Crystal, Symmetry, Case, Theory, Remark, Result, observed
SnNiY2Se6, #62, -, r2SCAN, -, maximum on-site magnetic moment 0.85 μ_B; net magnetization 0.00 T; magnitude of the spin polarization at the Fermi level 0.00 %; energy advantage of parallel spin alignment over the best alternative arrangement -14 meV per magnetic atom, -
Mn5O8, #12, -, r²SCAN+U, -, maximum on-site magnetic moment 4.10 μ_B; net magnetization 0.00 T; energy advantage of parallel spin alignment over the best alternative arrangement -1 meV per magnetic atom, "ordered moment 3.8 μB (for Mn, give or take 0.2, the largest of three sites, at 9 K, by neutron diffraction, on a powder)"
Fe18ReMo4VLu12, #164, -, r2SCAN, -, maximum on-site magnetic moment 2.50 μ_B; net magnetization 0.00 T; magnitude of the spin polarization at the Fermi level 0.00 %, -
Hg2Li2Te3, #166, -, optB86b-vdW, -, magnetic moment 0.00 μB/atom, -
RuRhBiO6, #14, -, r²SCAN+rVV10, the magnetic order is undecided, maximum on-site magnetic moment 1.29 μ_B; net magnetization 0.06 T; magnitude of the spin polarization at the Fermi level 17 %; energy advantage of parallel spin alignment over the best alternative arrangement -111 meV per magnetic atom, -
TaRh3Si, Pnma, -, r2SCAN, -, heat of formation -0.57 eV atom⁻¹, -
CuBaO2, #131, -, r²SCAN linear response, -, linear-response Curie–Weiss temperature ΘCW -362 K; magnon velocity from linear response 192.9 km s⁻¹; mean-field Néel temperature T_N from linear-response theory 400 K, -
CaGe2As2, #2, -, r2SCAN, -, theoretical band-gap energy 0.00 eV, -
NbTa2LaN6, #62, -, r2SCAN, -, heat of formation -1.33 eV atom⁻¹, -
Cu2MnCr2WSr3, #164, -, r2SCAN, -, maximum on-site magnetic moment 3.92 μ_B; net magnetization 0.00 T; magnitude of the spin polarization at the Fermi level 0.00 %, -
IrAuO4, #14, -, r2SCAN, -, energy relative to the most stable decomposition products 56 meV/atom; total DOS at the Fermi energy 0.31 per eV per atom, -
Cu3SF, Pnma, -, r²SCAN+rVV10, -, mean atomic volume 12.9 A^3/atom, -
Co6Mn4CrVB6, #25, -, r2SCAN, -, bulk elastic modulus 241 GPa, -
Al2SiO5, #12, (11-2) facet, r2SCAN, -, surface energy γ 0.82 J/m2, -
WIr2Te6, #2, -, r²SCAN+rVV10, -, heat of formation -0.24 eV atom⁻¹, -
AlNi4As3, #187, -, r2SCAN, -, theoretical band-gap energy 0.00 eV, -
Al2IrO5, Pnna, -, r2SCAN, -, ρ 7.13 g/cm³; energy relative to the most stable decomposition products 190 meV/atom; cohesive energy Ec 5.80 eV atom⁻¹, -
La3Co2Pd18Si6, Immm, -, r2SCAN, -, ρ 9.32 g/cm³; energy relative to the most stable decomposition products 44 meV/atom; cohesive energy Ec 4.97 eV atom⁻¹; total DOS at the Fermi energy 0.31 per eV per atom, -
Li27Mg6Mn5N22, P1, -, r²SCANh, -, mean atomic volume 9.9 A^3/atom, -
YCa2Se, #129, -, r2SCAN, -, mean atomic volume 33.9 A^3/atom, -
Zr2NiO5, #14, -, r²SCAN+U, -, theoretical direct band gap 3.04 eV, -
ZnRhTa2, #12, -, r2SCAN, -, magnetic moment 0.00 μB/atom, -
RaCN2, I4/mcm, -, r2SCAN, -, mean atomic volume 17.7 A^3/atom, -
AgSr2F7, #5, -, r2SCAN, -, heat of formation -3.01 eV atom⁻¹, -